First-principles data

When the (0001) Al$_{4}$SiCN$_{4}$ surface (R3m) is calculated with r2SCAN (remark: may be polar), the surface energy is 3.4 J/m2.
When Pa2CF (R-3m) is calculated with r2SCAN+rVV10, the bulk modulus is 135 GPa.
We ran r2SCAN on Ba$_{3}$SrO$_{4}$ (Pm$\bar{3}$m) and found that its net magnetic moment is 0.0 μB/atom.
When the He interstitial in X2-scandium monosilicate is calculated with the study of a defect (r2SCAN, against HSE06's band edges), the defect's formation energy in mid-gap, under the growth that favours it is 0.75 eV and the interstitial's formation energy in mid-gap, from its element is 0.75 eV.
We ran RPA, on RPBE's structures on the (001) facet of Cu$_{2}$Sb (dicopper antimonide) (P4/nmm) (sites: 1) and found that its adsorption energy of H in the RPA is 0.56 eV, its adsorption energy of CO in the RPA is -0.41 eV and its adsorption energy of H less that of CO in the RPA is 0.97 eV.
When BiMgAsIBr (R3m) is calculated with HSE06+D3, the net magnetic moment is 0.0 μB/atom.
When Ag$_{9}$Au$_{17}$Sb (Imm2) is calculated with r2SCAN, the bulk modulus is 130 GPa.
When Ti$_{6}$Sn$_{4}$W$_{3}$MoO$_{32}$ (P1) is calculated with r2SCAN, the volume is 11 Å³/atom.
We ran r2SCAN on Mg$_{5}$SnV$_{12}$O$_{36}$ (C2/m) and found that its shear modulus is 45 GPa and its Young's modulus is 110 GPa.
We ran r2SCAN+rVV10 on SiTe (P21/c) and found that its shear modulus is 16 GPa and its Young's modulus is 40 GPa.
We ran r2SCAN+rVV10 on CsW$_{3}$S$_{7}$ (C2) and found that its shear modulus is 20 GPa and its Young's modulus is 50 GPa.
We ran r2SCAN on Sc$_{2}$AsSe (R$\bar{3}$m) and found that its bulk modulus is 88 GPa.
When LiGdHg$_{10}$Se$_{4}$S$_{8}$ (P1) is calculated with HSE06, the computed band gap is 0.8 eV.
We ran r2SCAN on Tl$_{3}$Hf$_{4}$Zr$_{2}$N$_{4}$ (P$\bar{6}$m2) and found that its formation energy is -1.2 eV/atom.
We ran r2SCAN on K2BiNbO6 (Pmc21) and found that its density is 5.76 g/cm³, its energy above competing phases is 35 meV/atom and its cohesive energy is 4.75 eV/atom.
We ran r2SCAN+U, with Gd³⁺ and U = 5 eV on CsGdZnSe$_{3}$ (Cmcm) (U: 5, valence: 3) and found that its band gap with the 4f electrons by r2SCAN+U is 2.27 eV.
We ran r2SCAN+rVV10 on ScAlN$_{2}$ (Pna2$_{1}$) and found that its net magnetic moment is 0.0 μB/atom.
We ran r2SCAN+rVV10 on Zn$_{15}$PtTe$_{16}$ (I$\bar{4}$2m) and found that its shear modulus is 23 GPa and its Young's modulus is 60 GPa.
We ran r2SCAN+U on FeAsO$_{3}$ (C2/m) and found that its volume is 18 Å³/atom.
When SrZnF$_{4}$ (I4$_{1}$/a) is calculated with a hybrid's calculation of manganese's light (HSE06 ΔSCF on r2SCAN+U's structure, scaled to measurement), the energy of Mn²⁺'s emission is 2.22 eV.
We ran r2SCAN+rVV10 on Bi$_{3}$SbS$_{6}$ (Pmc2$_{1}$) and found that its computed band gap is 1.4 eV.
When K$_{2}$Li$_{3}$GaSe$_{4}$ (Ibam) is calculated with HSE06, the net magnetic moment is 0.0 μB/atom.
When rhombohedral gallium trifluoride is calculated with optB86b-vdW, the density is 4.56 g/cm³ and the energy above competing phases is -892 meV/atom. Experimentally, GaF3 (R-3c) has a density of 4.47 g/cm³ (rhombohedral).
We ran r2SCAN on L12 Mg$_{3}$In (Pm$\bar{3}$m) and found that its net magnetic moment is 0.0 μB/atom.
When SrSc$_{3}$S$_{4}$ (R$\bar{3}$m) is calculated with r2SCAN, the surface energy of the lowest termination of the easiest face is 0.54 J/m² and the work function of the lowest termination of the easiest face is 2.23 eV.
We ran the study of a defect (r2SCAN, against HSE06's band edges) on the H interstitial in ErBO$_{3}$ (erbium borate) (C2/c) and found that its defect's formation energy in mid-gap, under the growth that favours it is 1.93 eV.
We ran r2SCAN on the (131) surface of Cr5B6 (Cmmm) and found that its work function is 5.0 eV.
When the (11$\bar{2}$2) Ta$_{5}$N$_{6}$ surface (P6$_{3}$/mcm) is calculated with r2SCAN, the work function is 4.1 eV.
We ran RPBE on Pt3SnBi2 (P63/mmc) (compare: mixture) and found that its volume in RPBE is 23.30 Å³ per atom and its formation energy in RPBE is -0.339 eV per atom.
We ran r2SCAN+rVV10 on Ba13B66 (P4/mmm) and found that its density is 4.36 g/cm³, its energy above competing phases is 24 meV/atom, its cohesive energy is 6.11 eV/atom and its states at Fermi level is 0.03 per eV per atom.
We ran the study of a defect (r2SCAN, against HSE06's band edges) on Cu on Zn's site in HoZnPO (R-3m) and found that its defect's formation energy in mid-gap, under the growth that favours it is -0.37 eV.
We ran r2SCAN+rVV10 on Ni$_{11}$Ge$_{3}$Se$_{2}$ (I4/mmm) (remark: the magnetic order is undecided) and found that its net magnetic moment is 0.0 μB/atom.